First-principles data

According to DFT-HSE06, PbTa₇O₉ (P4/mmm, tetragonal) has an elastic constant C33 of 388.6 GPa, an elastic constant C44 of 90.25 GPa, a Poisson's ratio (Hill average) of 0.268, a longitudinal speed of sound in a polycrystal of 5.766 km/s, a transverse speed of sound in a polycrystal of 3.247 km/s and an elastic Debye temperature of 461.7 K. At the DFT-r2SCAN level, Mo₂CrMn₃ (R3̄m, rhombohedral) shows an elastic constant C33 of 453.5 GPa, an elastic constant C44 of 95.55 GPa, a Poisson's ratio (Hill average) of 0.354, a longitudinal speed of sound in a polycrystal of 6.782 km/s, a transverse speed of sound in a polycrystal of 3.226 km/s and an elastic Debye temperature of 467.8 K. According to DFT-r2SCAN, BaRu₂SbP (I4mm, tetragonal) has an elastic constant C33 of 74.84 GPa, an elastic constant C44 of 33.73 GPa, a Poisson's ratio (Hill average) of 0.284, a longitudinal speed of sound in a polycrystal of 4.237 km/s, a transverse speed of sound in a polycrystal of 2.327 km/s and an elastic Debye temperature of 273.7 K. At the DFT (LDA) level, TiNBr (R3̄m, rhombohedral) shows an elastic constant C33 of 51.63 GPa, an elastic constant C44 of 9.32 GPa and a Poisson's ratio (Hill average) of 0.305. According to DFT (LDA), Ba₃AsClBr₂ (P4/mmm, tetragonal) has an elastic constant C33 of 86.29 GPa, an elastic constant C44 of 8.89 GPa, a Poisson's ratio (Hill average) of 0.286, a longitudinal speed of sound in a polycrystal of 3.652 km/s, a transverse speed of sound in a polycrystal of 1.998 km/s and an elastic Debye temperature of 198.4 K. According to DFT-PBEsol, TiNi6Ge (P4/mmm) has an elastic constant C33 of 304.6 GPa, an elastic constant C44 of 134.9 GPa, a Poisson's ratio (Hill average) of 0.296, a longitudinal speed of sound in a polycrystal of 6.334 km/s, a transverse speed of sound in a polycrystal of 3.410 km/s and an elastic Debye temperature of 508.1 K. At the DFT-r2SCAN level, Ni₂CuIn₄ (R3̄m, rhombohedral) (at the lattice parameters of Ni₂CuSn₄) shows an elastic constant C33 of 109.4 GPa, an elastic constant C44 of 38.20 GPa, a Poisson's ratio (Hill average) of 0.376, a longitudinal speed of sound in a polycrystal of 3.885 km/s, a transverse speed of sound in a polycrystal of 1.734 km/s and an elastic Debye temperature of 219.7 K. At the DFT-r2SCAN level, Ni4ZnGaN2 (P-6m2) shows an elastic constant C33 of 273.4 GPa, an elastic constant C44 of 83.15 GPa, a Poisson's ratio (Hill average) of 0.322, a longitudinal speed of sound in a polycrystal of 5.763 km/s, a transverse speed of sound in a polycrystal of 2.956 km/s and an elastic Debye temperature of 450.5 K. According to DFT-PBEsol, WPt₆Sn (P4/mmm, tetragonal) has an elastic constant C33 of 331.0 GPa, an elastic constant C44 of 52.78 GPa, a Poisson's ratio (Hill average) of 0.370, a longitudinal speed of sound in a polycrystal of 4.212 km/s, a transverse speed of sound in a polycrystal of 1.911 km/s and an elastic Debye temperature of 256.4 K. At the DFT-r2SCAN level, ordered Cs₀.₂₅Rb₀.₇₅GdO₂ (R3̄m, rhombohedral) shows an elastic constant C33 of 143.0 GPa, an elastic constant C44 of 28.89 GPa, a largest spin moment on one atom of 6.928 μB, a Poisson's ratio (Hill average) of 0.266, a longitudinal speed of sound in a polycrystal of 4.683 km/s and a transverse speed of sound in a polycrystal of 2.643 km/s. At the BLYP level, CdTlSbS (R3m, rhombohedral) shows an elastic constant C33 of 60.40 GPa, an elastic constant C44 of 12.42 GPa, a Poisson's ratio (Hill average) of 0.324, a longitudinal speed of sound in a polycrystal of 3.055 km/s, a transverse speed of sound in a polycrystal of 1.558 km/s and an elastic Debye temperature of 159.2 K. At the DFT-PBEsol level, NbAuAl (P6₃/mmc, hexagonal) shows an elastic constant C33 of 239.6 GPa, an elastic constant C44 of 82.11 GPa, a Poisson's ratio (Hill average) of 0.305, a longitudinal speed of sound in a polycrystal of 5.075 km/s, a transverse speed of sound in a polycrystal of 2.688 km/s and an elastic Debye temperature of 351.8 K. At the BEEF-vdW level, alpha-cristobalite GeO₂ shows an elastic constant C33 of 36.18 GPa, an elastic constant C44 of 44.59 GPa, a Poisson's ratio (Hill average) of 0.125, a longitudinal speed of sound in a polycrystal of 3.994 km/s, a transverse speed of sound in a polycrystal of 2.614 km/s and an elastic Debye temperature of 342.1 K. Measurements on GeO2 (amorphous) find a Poisson's ratio of 0.214 (glass), a transverse speed of sound of 2.21 km/s (290 K) and a Debye temperature of 307 K (from elastic constants, sound velocities). Measurements on GeO2 (rutile, P42/mnm) find a longitudinal speed of sound of 8.56 km/s (298 K). At the HSE03 level, MgY₂S₃ (P3̄m1, trigonal) shows an elastic constant C33 of 136.8 GPa, an elastic constant C44 of 61.38 GPa, a Poisson's ratio (Hill average) of 0.273, a longitudinal speed of sound in a polycrystal of 6.023 km/s, a transverse speed of sound in a polycrystal of 3.366 km/s and an elastic Debye temperature of 411.3 K. According to HSE06+D3, hcp Ar (P63/mmc) has an elastic constant C33 of 4.76 GPa, an elastic constant C44 of 1.07 GPa and a Poisson's ratio (Hill average) of 0.286. In experiments on Ar (solid, Fm-3m), the Poisson's ratio is 0.261 (76.8 K, Hill average of single-crystal elastic constants). According to DFT-PBEsol, LaRhAl4Si2 (P4/mmm) has an elastic constant C33 of 184.1 GPa, an elastic constant C44 of 69.12 GPa, a Poisson's ratio (Hill average) of 0.286, a longitudinal speed of sound in a polycrystal of 6.146 km/s, a transverse speed of sound in a polycrystal of 3.363 km/s and an elastic Debye temperature of 427.1 K. Experiment gives it a Debye temperature of 391 K (calorimetric, T^3 term of the heat capacity below 7 K). At the DFT-HSE06 level, Ba₂SrInO (P4/mmm, tetragonal) shows an elastic constant C33 of 63.16 GPa, an elastic constant C44 of 28.40 GPa, a Poisson's ratio (Hill average) of 0.241, a longitudinal speed of sound in a polycrystal of 3.485 km/s, a transverse speed of sound in a polycrystal of 2.035 km/s and an elastic Debye temperature of 211.9 K. According to DFT-PBEsol, Ti₂NbMo₃ (R3̄m, rhombohedral) has an elastic constant C33 of 290.2 GPa, an elastic constant C44 of 57.04 GPa, a Poisson's ratio (Hill average) of 0.348, a longitudinal speed of sound in a polycrystal of 5.976 km/s, a transverse speed of sound in a polycrystal of 2.888 km/s and an elastic Debye temperature of 376.8 K. At the DFT-PBEsol level, Mo₃Au₂ (I4/mmm, tetragonal) shows an elastic constant C33 of 303.1 GPa, an elastic constant C44 of 99.12 GPa and a Poisson's ratio (Hill average) of 0.369. According to DFT (LDA), Sc2FeAlC (P4/mmm) has an elastic constant C33 of 395.8 GPa, an elastic constant C44 of 87.61 GPa, a Poisson's ratio (Hill average) of 0.249, a longitudinal speed of sound in a polycrystal of 7.802 km/s, a transverse speed of sound in a polycrystal of 4.510 km/s and an elastic Debye temperature of 614.1 K. At the DFT-PBEsol level, Mo₂W₅ (R3̄m, rhombohedral) (at the lattice parameters of Ta₂W₅) shows an elastic constant C33 of 418.6 GPa, an elastic constant C44 of 140.4 GPa, a Poisson's ratio (Hill average) of 0.292, a longitudinal speed of sound in a polycrystal of 5.191 km/s, a transverse speed of sound in a polycrystal of 2.815 km/s and an elastic Debye temperature of 370.0 K. According to DFT-r2SCAN, Nb₅Se₄ (I4/m, tetragonal) (at the lattice parameters of Hf₅Se₄) has an elastic constant C33 of 114.5 GPa, an elastic constant C44 of 52.90 GPa, a Poisson's ratio (Hill average) of 0.144, a longitudinal speed of sound in a polycrystal of 3.945 km/s, a transverse speed of sound in a polycrystal of 2.545 km/s and an elastic Debye temperature of 300.5 K. In experiments on unstrained Nb5Se4 (I4/m), the Debye temperature is 298 K (polycrystal, calorimetric, low-temperature heat capacity). According to DFT-PBEsol, ScAgTe₂ (P3m1, trigonal) has an elastic constant C33 of 82.45 GPa, an elastic constant C44 of 12.40 GPa, a Poisson's ratio (Hill average) of 0.379, a longitudinal speed of sound in a polycrystal of 3.513 km/s, a transverse speed of sound in a polycrystal of 1.554 km/s and an elastic Debye temperature of 171.9 K. At the DFT-HSE06 level, KTlCl₂ (R3̄m, rhombohedral) shows an elastic constant C33 of 25.86 GPa, an elastic constant C44 of 12.03 GPa, a Poisson's ratio (Hill average) of 0.301, a longitudinal speed of sound in a polycrystal of 2.724 km/s, a transverse speed of sound in a polycrystal of 1.454 km/s and an elastic Debye temperature of 150.3 K.